Calculated properties

Calculations on Sr2HfPtO6 in Fm-3m with WC yield a volume of 13.0 Å³ per atom.
With hybrid DFT (HSE06), we obtain for trigonal ZrTaC2 in P-3m1 a volume of 11.9 Å³ per atom.
Calculations on orthorhombic RuWO5 in Amm2 with DFT (PBEsol) yield a volume of 12.8 Å³ per atom.
With hybrid DFT (HSE06), we obtain for tetragonal InSbS2 in P4/mmm a volume of 22.9 Å³ per atom.
Calculations on orthorhombic Fe2CoPt3 in Cmmm (at 10 GPa) with EAM (force field) yield a volume of 12.3 Å³ per atom.
Calculations on Hf2PtTe6 in R-3 with rev-vdW-DF2 yield a volume of 29.5 Å³ per atom.
Calculations on In3Al2Sb3As2 in Cm (at 0.5 GPa) with hybrid DFT (HSE06) yield a volume of 29.5 Å³ per atom.
Experimentally, GeS2 (I-42d) has a volume of 22.88 Å³/atom (diffraction). Calculations on tetragonal germanium disulphide (GeS2) in P4_2/nmc with rVV10 yield a volume of 22.7 Å³ per atom.